Calculated properties

crystal & space group & case & method & remark & result & lab value \\
\hline
monoclinic Mg$_{4}$ZnS$_{2}$SeTe$_{2}$ & Cm & - & PET-OMat-S (machine-learned potential) & - & polycrystalline shear modulus in the Voigt-Reuss-Hill approximation 17.80 GPa; E$_{VRH}$ 46.99 GPa; highest Gamma-point phonon wavenumber of the calculated cell 342.3 cm^-1; mixing energy relative to Zn$_{5}$S$_{2}$SeTe$_{2}$ and Mg$_{5}$S$_{2}$SeTe$_{2}$ in the Cm structure 24.00 meV per atom; Poisson's ratio (Voigt–Reuss–Hill average) 0.320; polycrystalline longitudinal sound velocity 4.430 km s⁻¹ & - \\
Li2HgSnTeSe3 & Cm & - & PET-OMat-S (machine-learned potential) & - & min. optical phonon freq. at Γ (imag. as negative) 34.22 cm^-1 & - \\
GeSiC2 & R3m & at 20 GPa & r2SCAN+rVV10 & - & theoretical band gap E$_{g}$ 0.3 eV & - \\
monoclinic In$_{3}$AsS$_{3}$ & Cm & +1.5% uniaxial strain along [001] & RS-DDH & - & theoretical minimum direct band gap 1.290 eV & - \\
RhCuAl2 & P4/mmm & - & GGA-PBEsol & without LO-TO splitting & maximum zone-center phonon frequency (no LO-TO splitting) 371 cm^-1 & - \\
monoclinic Ba$_{2}$Cu & C2/m & - & HSE & - & theoretical band gap E$_{g}$ 0.0 eV & - \\
Au2AgZn & Pm & - & GGA-PBEsol & - & DOS near E$_{F}$ (about ±0.2 eV) 0.289 states/eV per atom; polycrystalline shear modulus in the Voigt-Reuss-Hill approximation 17.98 GPa; E$_{VRH}$ 51.74 GPa; Drude ħω_p (rms average over x, y and z) 7.561 eV; ρ$_{0λ}$ averaged over transport directions 10.17 10⁻¹⁶ Ω m²; Poisson's ratio (Voigt–Reuss–Hill average) 0.439 & - \\
trigonal Na$_{2}$BaS$_{2}$ & P$\bar{3}$m1 & - & GGA-PBEsol & - & electron effective mass m* 0.28 m_e & - \\
trigonal HgAs$_{2}$O$_{6}$ & P$\bar{3}$1m & - & GGA-PBEsol & - & length of lattice vector a 4.907 angstrom; cell parameter along the c axis 5.009 angstrom; theoretical density 7.097 g/cm^3; average distance from each atom to its closest neighbor 1.911 angstrom & a = 4.84, c = 4.98 Å (PbSb2O6 type) \\
trigonal Fe$_{2}$Si & P$\bar{3}$m1 & +1% biaxial strain in the (0001) plane, other dimensions held & TM & - & net spin moment 0.7 μ_B/atom & - \\
CuBS2 & I-42d & +3% biaxial strain in the (110) plane, other dimensions held & evGW0@r2SCAN & - & theoretical band gap E$_{g}$ 2.6 eV & CuBS2 (I-42d): optical gap = 3.61 eV (at an unstated temperature, by diffuse reflectance, on a powder) \\
Ba3LaO4 & C2/m & - & LDA & - & DOS near E$_{F}$ (about ±0.2 eV) 0.227 states/eV per atom & - \\
tetragonal Ti$_{4}$Ta$_{4}$SeS$_{3}$ & I4mm & - & LDA & doubtful: it includes the strain energy of another functional's geometry & formation enthalpy -1.0 eV per atom & - \\
monoclinic Cd$_{3}$Sn$_{3}$BiAs$_{2}$Sb$_{3}$ & Cm & - & rev-vdW-DF2 & - & volume per atom 35 Å³/atom & - \\
InN & F-43m & -4.5% biaxial strain in the (110) plane, other dimensions held & vdW-DF3-opt1 & - & strain energy 67.98 meV per atom; direction-averaged in-plane stress σ$_{ip}$ (positive for tension) -16.52 GPa & - \\
L21 FeCo$_{2}$Ga & - & - & r2SCAN+SOC & - & DOS near E$_{F}$ (about ±0.2 eV) 0.402 states/eV per atom; maximum local spin moment 2.926 Bohr magnetons; magnitude of the largest atomic orbital magnetic moment 0.041 Bohr magnetons & - \\
tetragonal Al$_{2}$GeSe & I$\bar{4}$2d & +3% biaxial strain in the (001) plane & r²SCAN & - & strain energy 12.49 meV per atom; direction-averaged in-plane stress σ$_{ip}$ (positive for tension) 2.713 GPa & - \\
rhombohedral Mg$_{2}$Pt$_{3}$As & R$\bar{3}$m & - & r²SCAN & - & DOS near E$_{F}$ (about ±0.2 eV) 0.305 states/eV per atom & - \\
trigonal TiSTe & P$\bar{3}$m1 & -3% biaxial strain in the (0001) plane & r2SCAN+rVV10 & - & (0001) out-of-plane strain 1.716 % & - \\
Pt2Mo-type VNi$_{2}$ & - & +1.6% biaxial strain in the (010) plane & MEAM (force field) & doubtful: it relaxed to a cell whose proportions differ from the given one's by over 8% & volume per atom 12 Å³/atom & unstrained VNi2 (Immm): volume = 11.57 Å³/atom (diffraction) \\
trigonal MgSnSeO$_{6}$ & P312 & - & SevenNet-l3i5 (machine-learned potential) & - & bulk elastic modulus 111 GPa & - \\
LiCaCO3F & P-6m2 & - & GGA-PBEsol & - & formation enthalpy -2.4 eV per atom & - \\
cubic Ir$_{3}$Ru & Pm$\bar{3}$m & - & r²SCAN & - & intrinsic resistivity at 300 K 6 uOhm cm & - \\
orthorhombic Sc$_{4}$Bi$_{2}$AsTe & Cmmm & - & HSE & - & formation enthalpy -1.2 eV per atom & - \\
hexagonal BBr$_{3}$ & P6$_{3}$/m & at 2 GPa & PBEsol+D3 & without LO-TO splitting & maximum zone-center phonon frequency (no LO-TO splitting) 796 cm^-1 & - \\
cubic CoGaGe & F$\bar{4}$3m & - & HISS & - & min. optical phonon freq. at Γ (imag. as negative) 189.1 cm^-1 & - \\
SnGe3Si6 & I-4m2 & - & PET-MAD-S 1.6 (machine-learned potential) & - & formation enthalpy 0.1 eV per atom & - \\
tetragonal CuAuAgIn & P4$_{2}$/mmc & on the lattice of PdAuAgIn & r2SCAN+SOC & - & DOS near E$_{F}$ (about ±0.2 eV) 0.305 states/eV per atom & - \\
monoclinic HfTi$_{3}$C$_{2}$ & Pm & - & r²SCAN & - & intrinsic resistivity at 300 K 38 uOhm cm & - \\
tetragonal Ag$_{2}$Ir$_{5}$ & I4/mmm & - & r²SCAN & without LO-TO splitting & maximum zone-center phonon frequency (no LO-TO splitting) 205 cm^-1 & - \\
hexagonal HfZnIn & P6$_{3}$/mmc & - & r²SCAN & - & formation enthalpy -0.2 eV per atom & - \\
orthorhombic MgRh$_{3}$B & Amm2 & - & HISS & - & DOS near E$_{F}$ (about ±0.2 eV) 0.492 states/eV per atom & - \\